First-principles data

formula	symmetry	system	experimental value	theory	remark	result
N18 W1	P-3	(11-21)-oriented surface	-	r2SCAN+rVV10	perhaps lowered by a distortion	E_surf 0.1 J m⁻²
Si3 Te4	R-3m	(0001)-oriented surface	-	r2SCAN+rVV10	-	WF 4.6 eV
DyTaN2	Pnma	(111) surface	-	r2SCAN	-	WF 3.2 eV
cubic BaTiO3	Pm-3m	-	band gap 3.41 eV (thermal gap from high-temperature equilibrium conductivity (above 600 C), conductivity minimum vs PO2)	HSE06	-	calculated direct band gap 3.32 eV; calculated SOC-corrected band gap 3.23 eV
Bi2 O5 Te1	Aem2	-	band gap 3.21 eV	HSEsol	-	calculated bandgap 3.2 eV
B4 Mg1	Pnma	(001)-oriented surface	-	r2SCAN+rVV10	-	E_surf 2.7 J m⁻²
Ho3 N1 O1 Se2	C2/m	-	-	r2SCAN	-	density 7.98 g/cm^3; ΔE vs. competing phases 2 meV per atom
Ca1 In2 Pd1	Cmcm	(010)-oriented surface	-	r2SCAN	-	ΔE_ads of undissociated H2 at the r²SCAN level -0.08 eV
Dy1 Mn1 Os1	Cmcm	-	-	r2SCAN	4f moments left out	magnetic moment 0.0 μB/atom
MnP-type NiSi	Pnma	-	formation enthalpy -20.6 kcal/mol (298 K)	r2SCAN	-	formation energy from the elements -0.5 eV per atom
N2 Tm3	P-3m1	(10-13)-oriented surface	-	r2SCAN+rVV10	-	E_surf 1.5 J m⁻²
HfZrC	C2/m	(101) surface	-	r2SCAN	-	E_surf 1.9 J m⁻²
Na4 O5 Te1	P-1	-	-	HSE06	-	calculated bandgap 4.1 eV
antiperovskite Sc3InN	-	(100)-oriented surface	-	RPBE	on the Sc2N side of (100), next to Sc	RPBE energy barrier for N2 dissociation from the molecularly adsorbed state 1.93 eV; RPBE dissociative adsorption energy of N2 (adjacent fragments) -3.08 eV
O10 P2 Sr1 V2	Fdd2	-	ordered moment 0.9 μB (powder, for V, 1.8 K, saturation magnetization per V)	HSE06	the magnetic order is undecided	maximum local magnetic moment 0.72 Bohr magnetons; saturation magnetic polarisation Js 0.13 T; energy of the lowest non-ferromagnetic order relative to the ferromagnetic state 0.0 meV per magnetic atom
Sr2PbO4	Pbam	(111) surface	-	band alignment in G0W0 (on r2SCAN's bands)	-	G₀W₀ ionisation potential (IP) 5.78 eV; EA (G0W0, most stable surface) 2.77 eV
Ba4 O6 Pt1	R-3c	-	-	r2SCAN+rVV10	-	density 7.37 g/cm^3; ΔE vs. competing phases -31 meV per atom; cohesion energy 5.36 eV per atom
MgHf2O5	Cmcm	-	-	HSE06	-	smallest HSE06 direct gap between the first and second conduction bands near the band edge (up to 5 eV) 0.37 eV
Al1 Mg3 Sm4	R-3m	-	-	r2SCAN	4f moments left out	magnetic moment 0.0 μB/atom
Au1 La1 Pb1	P6_3/mmc	-	-	r2SCAN	-	formation energy from the elements -0.8 eV per atom
Ir3 Si5	P2_1/c	Cr(Ir)	-	r2SCAN, against HSE06's band edges	-	deepest defect level measured from the nearest band edge 0.25 eV
BeHfTe	P63/mmc	-	-	r2SCAN+rVV10	-	cell volume per atom 21 Å³/atom
Al2 Cu3 Gd1	Cmmm	-	-	r2SCAN	-	transport spin polarization (negative if minority spins dominate) 0.00 %; minimum plasma energy ħω_p over all directions 4.77 eV; intraband plasma frequency maximised over crystal directions 5.15 eV; ρ × λ 12.9 10⁻¹⁶ Ω m²; ρ0λ along the optimal transport axis 12.2 10⁻¹⁶ Ω m²; (ρλ)_max (worst axis) 13.7 10⁻¹⁶ Ω m²
Cu2HgSnTe4	I-4	-	-	r2SCAN+rVV10	-	incompressibility 52 GPa